{"compound": "Cu3Au-type MnNi3", "measured": "saturation moment per atom = 1.02 μB (Cu3Au type (L1_2))", "method": "r²SCAN", "net magnetic moment μ [μB/atom]": 1.39}
{"compound": "RuFeBr6", "system": "sheet, -0.8% biaxial strain in its plane", "method": "GGA-PBE", "net magnetic moment μ [μB/atom]": 0.61}
{"compound": "lanthanum ferrite", "space_group": "Imma", "measured": "LaFeO3 (orthorhombic perovskite, Pnma): saturation moment per atom = 0.0088 μB (single crystal, in a saturating field, weak ferromagnetic moment of canted antiferromagnet, bulk)", "method": "GGA-PBEsol", "net magnetic moment μ [μB/atom]": 0.58}
{"compound": "CaFeF4", "space_group": "I4/mcm", "system": "+2.4% biaxial strain in the (001) plane", "method": "GGA-PBEsol", "net magnetic moment μ [μB/atom]": 0.67}
{"compound": "Co5Cu3", "space_group": "P-6m2", "system": "+2.4% biaxial strain in the (0001) plane", "method": "AM05", "net magnetic moment μ [μB/atom]": 1.05}
{"compound": "Co4Fe2InPb", "space_group": "R-3m", "method": "GGA-PBE", "net magnetic moment μ [μB/atom]": 1.38}
{"compound": "S2Se2VZr", "space_group": "P-3m1", "system": "+1.5% biaxial strain in the (0001) plane", "method": "PBE+D3(BJ)", "net magnetic moment μ [μB/atom]": 0.19}
{"compound": "O3TiY", "space_group": "R-3c", "measured": "O3TiY (phase not stated): saturation moment per atom = 0.168 μB (4.2 K, b and c are easy axes, magnetization)", "method": "vdW-DF2", "net magnetic moment μ [μB/atom]": 0.20}
{"compound": "BCr3Ge", "space_group": "I4/mcm", "method": "GGA-PBE", "net magnetic moment μ [μB/atom]": 0.00}
{"compound": "BaMnAsBi", "space_group": "I-4m2", "system": "on the lattice of BaMnSbBi", "method": "PBE+U", "net magnetic moment μ [μB/atom]": 0.00}
{"compound": "cesium hexafluorovanadate(V)", "space_group": "P42/mcm", "method": "r²SCAN", "net magnetic moment μ [μB/atom]": 0.00}
{"compound": "hcp cobalt", "system": "+1.2% biaxial strain in the (0001) plane", "measured": "unstrained Co (P63/mmc): saturation moment per atom = 1.7 μB (0 K)", "method": "LDA", "net magnetic moment μ [μB/atom]": 1.53}
{"compound": "Se4V3", "space_group": "C2/m", "system": "spins alternating (010) planes", "method": "vdW-DF-cx", "net magnetic moment μ [μB/atom]": 0.00}
{"compound": "iron monosilicide", "space_group": "P63/mmc", "system": "started as NiAs type", "measured": "FeSi (phase not stated): saturation moment per atom = 0.1 μB (5 K, disordered alloy, per Fe atom, magnetisation measurements)", "method": "HSE06", "remark": "doubtful", "net magnetic moment μ [μB/atom]": 1.01}
{"compound": "Pt3Ni4", "space_group": "Cm", "system": "spins alternating (010) planes", "method": "GGA-PBE", "net magnetic moment μ [μB/atom]": 0.00}
{"compound": "TiPtTe4", "space_group": "P2/m", "system": "at 2 GPa", "method": "PBE+D3(BJ)", "net magnetic moment μ [μB/atom]": 0.03}
{"compound": "As2CrKO7", "space_group": "C2", "method": "r²SCAN", "net magnetic moment μ [μB/atom]": 0.27}
{"compound": "AsMn3Ni3P2", "space_group": "P-6", "method": "WC", "net magnetic moment μ [μB/atom]": 0.78}
{"compound": "AgCo3O12V4", "space_group": "C2/m", "method": "r²SCAN", "net magnetic moment μ [μB/atom]": 0.10}
{"compound": "tolbachite (copper(II) chloride)", "method": "GGA-PBEsol", "net magnetic moment μ [μB/atom]": 0.00}
{"compound": "BaMnO3", "space_group": "P63mc", "method": "PBEsol+U", "net magnetic moment μ [μB/atom]": 0.60}
{"compound": "manganese telluride", "space_group": "P63/mmc", "method": "SCAN", "remark": "not the ground state; doubtful: it relaxed to a cell whose proportions differ from the given one's by over 8%", "net magnetic moment μ [μB/atom]": 2.47}
{"compound": "ReSe4Sn", "space_group": "P2/m", "method": "GGA-PBE", "net magnetic moment μ [μB/atom]": 0.16}
{"compound": "BiFeRu2", "space_group": "Fm-3m", "system": "on the lattice of Ru2FeSn", "method": "r²SCAN", "net magnetic moment μ [μB/atom]": 1.17}
{"compound": "Y2Mn2O7", "space_group": "Fd-3m", "system": "+2% biaxial strain in the (110) plane", "measured": "unstrained Y2Mn2O7 (Fd-3m): saturation moment per atom = 0.4818 μB (powder, 5 K, magnetization versus field)", "method": "GGA-PBEsol", "net magnetic moment μ [μB/atom]": 0.55}
{"compound": "Ag3Mo", "space_group": "Fm-3m", "method": "GGA-PBEsol", "remark": "not the ground state", "net magnetic moment μ [μB/atom]": 0.15}
{"compound": "O6Ti3V", "space_group": "Pm", "system": "+2% uniaxial strain along [010]", "method": "SCAN", "net magnetic moment μ [μB/atom]": 0.09}
{"compound": "TiVO4", "space_group": "Pc", "method": "PW91", "net magnetic moment μ [μB/atom]": 0.17}
{"compound": "galaxite (manganese aluminate)", "method": "GGA-PBEsol", "remark": "not the ground state", "net magnetic moment μ [μB/atom]": 0.71}
{"compound": "La3FeAl2O9", "space_group": "P4/mmm", "system": "+1.6% biaxial strain in the (001) plane", "method": "GGA-PBEsol", "net magnetic moment μ [μB/atom]": 0.16}
{"compound": "Ag4GaMn2Pb", "space_group": "R-3m", "method": "SCAN", "net magnetic moment μ [μB/atom]": 1.10}
{"compound": "G-phase Co16Si7Ti6", "method": "GGA-PBE", "net magnetic moment μ [μB/atom]": 0.00}